Simulation summary

Q: What does DFT-r2SCAN give for CrRbSi3O8 (space group P-1)?
A: The magnetization M is 0.23 μB/atom.

Task: estimate the PBE+D3(BJ) result for ZnHgSiSe2S2 (space group P-4).
Answer: reciprocal of the direction-averaged inverse hole effective mass 0.583 mₑ

Task: estimate the DFT-PBEsol result for ordered TiTa0.5Nb0.5B4 (space group Pmmm) (biaxially strained by +3% in the (100) plane, cell otherwise fixed).
Answer: density of states within about 0.4 eV of the Fermi energy 0.273 states/eV per atom, strain energy 32.15 meV/atom and average in-plane stress (tensile positive) 18.59 GPa

Task: estimate the DFT-PBEsol result for LaSO (space group Cmce) (-0.75% [100] uniaxial strain).
Answer: lowest optical phonon frequency at Γ (imaginary shown as negative) 66.22 cm^-1

Task: estimate the DFT-PBE result for WHfLi2O6 (space group R3).
Answer: reciprocal of the direction-averaged inverse hole effective mass 2.304 mₑ, Voigt–Reuss–Hill shear modulus 82.80 GPa, E_Hill 201.9 GPa, elastic stiffness c11 215.8 GPa and elastic stiffness c12 47.68 GPa

Q: What does DFT-PBEsol give for NbTi3Si4 (space group Pmmm)?
A: The volume is 14.5 A^3/atom.

Q: What does DFT-PBE give for CsCl-type RuTi ((111) in-plane biaxial strain of +2.4%) (remark: without LO-TO splitting)?
A: The highest phonon wavenumber at q = 0 (without LO–TO splitting) is 223 cm^-1.

Q: What does vdW-DF-cx give for Ba2OCl2 (space group Ibam)?
A: The computed energy gap is 3.72 eV.

Q: What does DFT (LDA) give for hcp aluminum (initial structure: hcp)?
A: The volume is 16.0 A^3/atom.
Experiment gives Al (Fm-3m) a volume of 16.60 Å³/atom (diffraction).

Q: What does DFT-PBEsol give for ordered In0.4Al0.6N (space group R-3m)?
A: The computed energy gap is 1.83 eV.

Q: What does DFT-r2SCAN give for BiLa2FeO6 (space group R-3) (-1.6% [1-100] uniaxial strain)?
A: The cell parameter along the c axis is 13.96 Å, the density is 7.354 g cm⁻³, the mean distance to the closest neighbouring atom is 2.123 Å, the min. O–1NN distance is 2.015 Å, the distance from oxygen to the furthest atom in its first coordination sphere is 2.058 Å and the ⟨ε_⊥⟩ is 0.574 %.

Task: estimate the revPBE result for AlTi3B (space group Pm-3m) (-2.4% [110] uniaxial strain).
Answer: density of states within about 0.2 eV of the Fermi energy 0.606 states/eV per atom

Q: What does DFT (LDA) give for Au3Hf (space group R-3m)?
A: The computed energy gap is 0.00 eV.

Task: estimate the MACE-MPA-0+D3(BJ) (machine-learned potential) result for ordered Mg0.2Cd0.2Zn0.6Te (space group R3m).
Answer: Voigt–Reuss–Hill shear modulus 15.69 GPa, E_Hill 42.37 GPa, elastic stiffness c11 72.93 GPa, elastic stiffness c12 35.62 GPa, elastic stiffness c13 30.90 GPa and elastic stiffness c33 83.16 GPa

Q: What does DFT-PBEsol give for palladium sulfide (PdS) (space group P4_2/mmc)?
A: The Voigt–Reuss–Hill shear modulus is 20.21 GPa, the E_Hill is 57.29 GPa, the elastic stiffness c11 is 155.6 GPa, the elastic stiffness c12 is 56.80 GPa, the elastic stiffness c13 is 113.1 GPa and the elastic stiffness c33 is 248.6 GPa.

Task: estimate the DFT-PBE result for Al3Ag2Co2 (space group Cm) (+2% [001] uniaxial strain).
Answer: volume 14.8 A^3/atom

Q: What does DFT-PBE give for Ga2InYO6 (space group Cm) (+1.2% [100] uniaxial strain)?
A: The volume is 12.8 A^3/atom.

Task: estimate the DFT-r2SCAN result for BiRbK2Cl6 (space group Fm-3m).
Answer: computed energy gap 4.43 eV

Q: What does DFT (LDA) give for ordered Si0.25Ge0.75 (space group P3m1)?
A: The lowest optical phonon frequency at Γ (imaginary shown as negative) is 57.24 cm^-1.

Q: What does DFT-PBE give for Al2InYN4 (space group Cm) (remark: without LO-TO splitting)?
A: The highest phonon wavenumber at q = 0 (without LO–TO splitting) is 649 cm^-1.

Task: estimate the HSE06@PBE result for PdRbCsBr5Cl (space group Imm2).
Answer: computed E_g (direct) 1.621 eV

Task: estimate the PET-OMat-S (machine-learned potential) result for IrCoNiAl3 (space group P4mm) (remark: without LO-TO splitting).
Answer: highest phonon wavenumber at q = 0 (without LO–TO splitting) 404 cm^-1

Task: estimate the PBE+D3(BJ) result for HfSnS2Se2 (space group P3m1) (-3% biaxial strain in the (0001) plane).
Answer: reciprocal of the direction-averaged inverse hole effective mass 0.335 mₑ, strain energy 20.99 meV/atom and average in-plane stress (tensile positive) -4.938 GPa

Task: estimate the DFT-PBE result for ordered Sn0.25Ge0.75Te (space group Cmmm).
Answer: a 8.651 Å, cell parameter along the b axis 12.22 Å, cell parameter along the c axis 4.319 Å, density 6.159 g cm⁻³ and mean distance to the closest neighbouring atom 3.020 Å

Q: What does SevenNet-l3i5+D3(BJ) (machine-learned potential) give for PbSiP2 (space group P3m1) ((0001) in-plane biaxial strain of +0.8%)?
A: The volume is 24.9 A^3/atom.

Q: What does MACE-MPA-0 (machine-learned potential) give for KLaZrTiO6 (space group P2/m)?
A: The bulk elastic modulus is 159 GPa.

Q: What does DFT-PBE give for PbCrSn (space group C222)?
A: The E_form is 0.27 eV/atom.

Task: estimate the DFT-r2SCAN result for CuCrO2 (space group C2/m) (+2.4% uniaxial strain along [001], other dimensions held).
Answer: magnetization M 0.00 μB/atom

Q: What does DFT-PBEsol give for ordered NbTi3Si3.5Ge0.5 (space group Pmmm) (under an applied pressure of 2 GPa)?
A: The density of states within about 0.4 eV of the Fermi energy is 0.591 states/eV per atom.

Task: estimate the DFT-PBE result for InAgB4C4 (space group P2/m).
Answer: a 4.717 Å, cell parameter along the b axis 2.795 Å, cell parameter along the c axis 8.725 Å, density 4.569 g cm⁻³, mean distance to the closest neighbouring atom 1.717 Å and lattice parameter β (conventional cell) 97.32 degrees

Q: What does RPBE give for Ge2Bi2Te5 (space group Cm) (remark: doubtful: the gap is so narrow that the bands may be inverted)?
A: The reciprocal of the direction-averaged inverse hole effective mass is 0.349 mₑ.

Q: What does GW (G₀W₀@LDA) give for Mo2SSe2Te (space group P3m1) (remark: doubtful)?
A: The computed E_g (direct) is 1.758 eV.